Computed values

We ran HISS on monoclinic Ga₃Cd₃Sb₃Se₂S [Cm] and found that its cell volume per atom is 28 Å³ per atom.
When cubic ZnW₂O₄ [Fd3̄m] (ε_biax = -1.5% in the (111) plane) is calculated with HISS, the cell volume per atom is 11 Å³ per atom.
When tetragonal Y₂MgSiO₆ [I4/m] is calculated with SevenNet-0 (machine-learned potential), the cell volume per atom is 11 Å³ per atom.
We ran r2SCAN+D3(BJ) on tetragonal RuSrBa₂O₆ [I4/m] (remark: not the ground state) and found that its magnetization M is 0.2 μB per atom.
We ran GGA-PBEsol on Mg3Cd2HgS6 [C2/m] and found that its E_f is -0.8 eV/atom.
When ZrPtGa2 [Cmcm] is calculated with rev-vdW-DF2 (remark: doubtful: it includes the strain energy of another functional's geometry), the E_f is -0.8 eV/atom.
When rhombohedral CdPbSe₂ [R3m] (with the lattice vectors of PbHgSe₂) is calculated with LDA (remark: without LO-TO splitting), the ω_max(Γ) is 184 cm^-1.
We ran GGA-PBEsol on trigonal ZrLa₂N₃ [P3̄m1] (remark: without LO-TO splitting) and found that its ω_max(Γ) is 487 cm^-1.
We ran r2SCAN+D3(BJ) on rhombohedral Hf₃S₂SeTe₃ [R3] (ε_biax = -2% in the (0001) plane) and found that its unit-cell edge length a is 6.482 Å, its cell parameter along the c axis is 19.50 Å, its mass per unit volume is 7.452 g/cm³, its mean nearest-neighbour distance is 2.650 Å, its minimum distance from Hf to its nearest neighbors is 2.524 Å and its maximum distance from Hf to its first-shell neighbors is 2.877 Å.
We ran MACE-MPA-0 (machine-learned potential) on triclinic AuIn₂LaO₆ [P1̄] (remark: without LO-TO splitting) and found that its ω_max(Γ) is 576 cm^-1.
When InGaScAsS3 [Cm] is calculated with r2SCAN+D3(BJ)-ATM, the E_f is -1.0 eV/atom.
When matlockite-type BaFCl [P4/nmm] is calculated with HSE (remark: without LO-TO splitting), the ω_max(Γ) is 278 cm^-1.
We ran mTASK on tetragonal CaSiO₂S [P4mm] and found that its calculated Eg is 3.0 eV.
We ran r2SCAN+D3(BJ) on trigonal SnZrHfSe₆ [P312] and found that its calculated Eg is 0.2 eV.
When cubic PtFe₇ [Im3̄m] is calculated with r²SCAN (remark: without LO-TO splitting), the ω_max(Γ) is 309 cm^-1.
We ran GGA-PBEsol on Ba3MgO [Pm-3m] (+1% biaxial strain in the (001) plane) (remark: without LO-TO splitting) and found that its ω_max(Γ) is 142 cm^-1.
We ran HSE on orthorhombic Al₂PtIr [Cmmm] and found that its E_f is -1.1 eV/atom.
We ran WC on monoclinic InLiCs₂I₄ [P2/m] and found that its calculated Eg is 2.5 eV.
We ran GGA-PBEsol on tetragonal RuTaBaAs₂ [I4̄m2] and found that its frequency of the lowest Γ-point optical mode (negative values denote imaginary frequencies) is 59.48 cm^-1, its basal-plane ρe-ph at 300 K is 64.53 μΩ·cm, its ρc (phonon-limited, 300 K) is 389.1 μΩ·cm, its λe-ph is 0.729 and its 300 K electron mean free path is 2.589 nm.
We ran GGA-PBEsol on hexagonal AlNi₂Y [P6₃/mmc] (with the lattice vectors of ScNi₂Al) and found that its intrinsic resistivity at 300 K is 16 μΩ·cm.
When rocksalt barium telluride ((001) in-plane biaxial strain of +1.5%, no out-of-plane cell relaxation) is calculated with GGA-PBEsol, the E_strain is 4.331 meV per atom and the average in-plane normal stress (+ tensile, − compressive) is 1.182 GPa.
We ran HSE on rhombohedral FeMn₃Hf₂ [R3̄m] (+1% strain applied along the [0001] axis) (remark: doubtful) and found that its E_strain is 1.202 meV per atom and its uniaxial stress σ (positive in tension) is 1.913 GPa.
We ran r²SCAN on In8As7Sb [P-4m2] (remark: without LO-TO splitting) and found that its ω_max(Γ) is 219 cm^-1.
Measurements on KNO3 (R3m) find a volume of 15.04 Å³/atom (123 K, diffraction). When rhombohedral KNO₃ (potassium nitrate) [R32] is calculated with MS-B86bl, the cell volume per atom is 20 Å³ per atom.
When orthorhombic InV₅ [Cmmm] is calculated with SG4, the calculated Eg is 0.0 eV.
When cubic RuGe [Pm3̄m] is calculated with GGA-PBEsol, the largest normal-mode wavenumber at the simulation cell's Brillouin-zone center is 252.1 cm^-1, the polycrystalline Poisson's ratio ν (Hill average) is 0.343, the vL (polycrystal) is 5.703 km/s, the aggregate shear-wave velocity VS is 2.787 km/s and the ΘD (elastic) is 391.2 K.
When orthorhombic Ba₄P₂O [Cmce] (ε_biax = +0.5% in the (001) plane) is calculated with r²SCAN (remark: doubtful), the average high-frequency dielectric constant is 6.976 and the orientationally averaged refractive index in the long-wavelength limit is 2.641.
We ran GGA-PBEsol on rhombohedral ZnZrO₃ (zinc zirconate) [R3̄] (with the lattice vectors of ZnTiO₃) and found that its frequency of the lowest Γ-point optical mode (negative values denote imaginary frequencies) is 158.4 cm^-1, its average high-frequency dielectric constant is 5.077, its orientationally averaged refractive index in the long-wavelength limit is 2.253 and its Δn (ne − no) is -0.127.
We ran HSE on cubic PbZrBa₂O₆ [Fm3̄m] (uniaxial strain ∥ [111]: +1%, transverse dimensions constant) and found that its calculated direct gap Eg,dir is 3.776 eV.
When Pt2CdAl [P4/mmm] is calculated with r²SCAN (remark: doubtful), the mean Fermi velocity ⟨vF⟩ is 7.388 10⁵ m/s.
When rhombohedral AlNaS₂ [R3̄m] is calculated with AM05, the frequency of the lowest Γ-point optical mode (negative values denote imaginary frequencies) is -102.3 cm^-1.
We ran PBEsol+SOC on Ta2NbW5 [P-4m2] and found that its cell volume per atom is 16 Å³ per atom.